Simulation summary

- orthorhombic strontium tantalum oxide SrTa2O6 (Pnma): HSE cell length a 11.05 Å, b lattice parameter 7.634 Å, c-axis lattice parameter 5.627 Å; vs measured: a = 11.013, b = 7.632, c = 5.621 Å (diffraction, on the paper's own axes)
- rhombohedral yttrium uranium oxide Y6UO12 (R-3): GGA-PBEsol cell length a 9.880 Å, c-axis lattice parameter 9.319 Å
- TiNb2Mo (Fm-3m): r²SCAN cell length a 6.467 Å
- triclinic rubidium cobalt oxide Rb5Co2O4 (P-1): r²SCAN cell length a 6.984 Å, b lattice parameter 9.227 Å, c-axis lattice parameter 9.555 Å